Simulation summary

Q: What does LDA give for SnSi7 (No. 146) (on the lattice of GeSi7)?
A: The average DOS within approximately ±0.2 eV of the Fermi level is 0.124 states/eV per atom.

Q: What does LDA give for tin(IV) sulfide (No. 122) (+2.4% shear strain between [001] and [110])?
A: The mh* (harmonic average over directions) is 0.415 m₀, the strain energy is 0.931 meV/atom and the σ_shear is 0.502 GPa.

Q: What does rev-vdW-DF2 give for Hf2Si3C4Ge (No. 160) (+1.5% biaxial strain in the (0001) plane)?
A: The cell parameter a is 3.240 angstrom, the c lattice constant is 46.15 angstrom, the ρ_calc is 6.673 g/cm^3, the average nearest-neighbor distance is 2.015 angstrom, the minimum distance from Hf to its nearest neighbors is 2.070 angstrom and the longest Hf–X distance (X = first-shell neighbor) is 2.253 angstrom.

Task: estimate the SevenNet-0+D3(BJ) (machine-learned potential) result for Al4TeSeS2 (No. 156).
Answer: E_form -0.64 eV/atom

Q: What does PBE give for NbWSi4 (No. 38) (-1.2% biaxial strain in the (010) plane) (remark: doubtful)?
A: The strain energy is 4.080 meV/atom.

Task: estimate the r2SCAN result for hexagonal cadmium(II) sulfide (remark: doubtful).
Answer: mean atomic volume 25.5 Å³ per atom
Measurements on it find a volume of 25.12 Å³/atom (diffraction).

Q: What does PBE give for SrPbZr2O6 (No. 25) (at 2.5 GPa)?
A: The cell parameter a is 4.138 angstrom, the b is 8.306 angstrom, the c lattice constant is 4.230 angstrom, the ρ_calc is 6.547 g/cm^3 and the average nearest-neighbor distance is 2.158 angstrom.

Task: estimate the PET-OMAD-S+D3(BJ) (machine-learned potential) result for AlB5N6 (No. 187).
Answer: mean atomic volume 10.1 Å³ per atom

Q: What does BLYP give for cubic zinc(II) sulfide (+1.5% biaxial strain in the (001) plane)?
A: The computed Eg^dir is 1.649 eV.
As measured, unstrained ZnS (sphalerite, F-43m) has a band gap of 3.6 eV.

Q: What does SCAN give for manganese silicide (No. 216)?
A: The magnetization M is 1.50 μB per atom.
Experiment gives MnSi (P213) a saturation moment per atom of 0.2 μB (magnetization measurement).

Q: What does PBE give for auric selenide (No. 43) (remark: doubtful: it includes the strain energy of another functional's geometry)?
A: The E_form is 0.00 eV/atom.

Q: What does PBE+D3(BJ) give for Ge3SnC4 (No. 156)?
A: The computed bandgap is 0.00 eV.

Task: estimate the PBE+D3(BJ) result for an atomically thin sheet of PtSeTe (-0.5% biaxial strain in its plane).
Answer: average nearest-neighbor distance 2.604 angstrom, thickness excluding van der Waals radii 12.86 angstrom, minimum distance from Pt to its nearest neighbors 2.581 angstrom and longest Pt–X distance (X = first-shell neighbor) 2.645 angstrom

Q: What does PET-MAD-S 1.6 (machine-learned potential) give for HfNbTi2Si4 (Pmm2) (remark: without LO-TO splitting)?
A: The highest phonon wavenumber at q = 0 (without LO–TO splitting) is 392 cm-1.

Q: What does PET-OMat-S (machine-learned potential) give for Ga3AlAs4 (P-4m2) (+2% biaxial strain in the (001) plane, other dimensions held)?
A: The strain energy is 7.995 meV/atom and the direction-averaged in-plane stress σip (positive for tension) is 2.582 GPa.

Q: What does PBE+D3(BJ) give for gamma-germanium(IV) nitride?
A: The computed bandgap is 2.30 eV.